Computed values

crystal	space group	case	theory	result	observed
hexagonal ordered InSe₀.₅S₀.₅	#187	-	HSE06@PBE	computed band gap 1.20 eV	-
alpha-INTi	-	-	PBE+D3(BJ)	lattice constant a 3.506 Å; lattice constant b 3.945 Å; lattice constant c 8.861 Å; density 5.116 g/cm³; mean distance to the nearest neighbour 2.273 Å; mean spacing of the layers 8.861 Å	a = 3.941, b = 3.515, c = 8.955 Å (on the paper's own axes)
tetragonal GaGeMn	#129	(100) surface, 7.9 Å film	r²SCAN	work function 4.58 eV	-
ferroelectric LiNbO₃	-	(112̄0) surface, 10.4 Å film	GGA-PBE	surface energy 0.91 J/m²	-
TlCl	Fm-3m	-	GGA-PBE	highest zone-centre vibration of the computed cell 58.74 cm⁻¹	-
orthorhombic ordered Mg₀.₂₅Cd₀.₂₅Zn₀.₅O	#38	-	GW (G0W0 from PBEsol)	computed band gap 1.68 eV	-
rhombohedral CdPbTe₂	#166	(112̄0) surface, 11.2 Å film	GGA-PBEsol	work function 4.55 eV	-
rhombohedral Ga₄Li₂PtRh	#166	Pd_Rh, under +2% of biaxial strain in the (0001) plane ({111} on the underlying cubic axes), 25% Pd	rev-vdW-DF2	density of states within about 0.4 eV of the Fermi level 0.306 states/eV per atom	-
monoclinic C₃GeSi₃Sn	#8	-	GGA-PBEsol	mean distance from Si to its 3 nearest neighbours 1.952 Å	-
Cu2STe	P4mm	sheet, 2 layers	r²SCAN	density of states within about 0.2 eV of the Fermi level 0.621 states/eV per atom	-
rhombohedral AsIn₂N	#160	(112̄0) surface, 7.7 Å film	PET-MAD-S 1.6 (machine-learned potential)	surface energy 0.40 J/m²	-
trigonal Hg₃S₂Te	#156	S_Te⁰, 24-atom cell, from the pure elements	PET-OMat-S (machine-learned potential)	formation energy -0.04 eV	-